DFT results

According to hybrid DFT (HSE06), a neutral interstitial Cu atom (Cu(i)) in InGa6As7 in R3 (28-atom supercell) has a theoretical widest gap near the Fermi level of 0.966 eV and a theoretical gap between filled and empty levels of 0.000 eV.
At the DFT (r2SCAN) level, Pb7S2Se2Te3 in C2/m shows a theoretical widest gap near the Fermi level of 0.802 eV and a theoretical gap between filled and empty levels of 0.802 eV.
At the hybrid DFT (HSE06) level, a neutral Se antisite on the Cr site (Se(Cr)) (site 1 of 3) in pseudo-hollandite TlCr5Se8 (28-atom supercell) shows a theoretical widest gap near the Fermi level of 0.356 eV, a theoretical gap between filled and empty levels of 0.000 eV, a net spin moment of the cell of 28 μB and a largest spin moment on one atom of 3.292 μB.
According to B3LYP, a neutral interstitial Ar atom (Ar(i)) in tungstenite (WS2) in P63/mmc (24-atom supercell) has a theoretical widest gap near the Fermi level of 1.689 eV and a theoretical gap between filled and empty levels of 1.689 eV. In the lab, undoped WS2 (P63/mmc) shows a band gap of 1.4 eV (indirect, bulk).
According to B3PW91, Ga substituting for Ge in GeI2 in P63mc (1 in 8) (remark: doubtful: the run may have ended in a false, metastable or unconverged electronic or spin state) has a theoretical widest gap near the Fermi level of 1.325 eV, a theoretical gap between filled and empty levels of 0.000 eV, a net spin moment of the cell of 0.500 μB and a largest spin moment on one atom of 0.160 μB. When undoped GeI2 (P-3m1) is measured, the band gap is 2.59 eV (optical measurement).
According to hybrid DFT (HSE06), a neutral Cd antisite on the Mg site (Cd(Mg)) (site 2 of 2) in MgCdS2 in P3m1 (32-atom supercell) has a theoretical widest gap near the Fermi level of 2.849 eV and a theoretical gap between filled and empty levels of 2.849 eV.
According to hybrid DFT (HSE06), a neutral vacant P site (Vac(P)) (site 1 of 3) in Al2PAs in C2 (36-atom supercell) (remark: doubtful: a hybrid seldom loses a moment, so this one has probably kept a false state from its start) has a theoretical widest gap near the Fermi level of 1.141 eV, a theoretical gap between filled and empty levels of 0.000 eV, a net spin moment of the cell of 0.000 μB and a largest spin moment on one atom of 0.000 μB.
According to DD-RSH-CAM, a P-for-O substitution (P(O)) (6-fold site) in Sr6ZrO8 in Fm-3m (x_P = 6.25%) has a theoretical widest gap near the Fermi level of 2.275 eV, a net spin moment of the cell of 1 μB and a largest spin moment on one atom of 0.342 μB.
According to hybrid DFT (HSE06), F substituting for O (6-fold site) in BaTi2Nb2O6 in Cmmm (1 in 18) has a theoretical widest gap near the Fermi level of 0.208 eV and a theoretical gap between filled and empty levels of 0.000 eV.
At the hybrid DFT (HSE06) level, a Zr-for-Ti substitution (Zr(Ti)) in TiAuAl in F-43m (1 of 8 replaced) shows a theoretical widest gap near the Fermi level of 1.053 eV and a theoretical gap between filled and empty levels of 1.053 eV.
At the HSE06+D3(BJ) level, CuI in P-3m1 shows a theoretical widest gap near the Fermi level of 2.987 eV and a theoretical gap between filled and empty levels of 2.987 eV. Experimentally, CuI (F-43m) has a band gap of 3.0 eV.
At the vdW-DF-cx level, SnTiO3 in P-1 shows a theoretical widest gap near the Fermi level of 1.020 eV and a theoretical gap between filled and empty levels of 1.020 eV. Experiment gives SnTiO3 (R-3) a band gap of 1.82 eV (powder, diffuse reflectance).
According to r2SCAN+SOC, a Si-for-P substitution (Si(P)) in GaBPSb in P3m1 (1 of 9 replaced) has a theoretical widest gap near the Fermi level of 0.559 eV and a theoretical gap between filled and empty levels of 0.000 eV.
According to hybrid DFT (HSE06), In5AlP4Sb2 in P1 has a theoretical widest gap near the Fermi level of 0.482 eV and a theoretical gap between filled and empty levels of 0.482 eV.
At the hybrid DFT (HSE06) level, a Bi-for-Te substitution (Bi(Te)) in K2SnSeTe in P21/m (x_Bi = 12.5%) shows a theoretical widest gap near the Fermi level of 1.036 eV and a theoretical gap between filled and empty levels of 0.000 eV.
At the hybrid DFT (HSE06) level, B substituting for Si (site 1 of 2) in delta′-SrSiO3 in P21/c (1 in 8) shows a theoretical widest gap near the Fermi level of 3.716 eV, a theoretical gap between filled and empty levels of 2.668 eV, a net spin moment of the cell of 1 μB and a largest spin moment on one atom of 0.386 μB.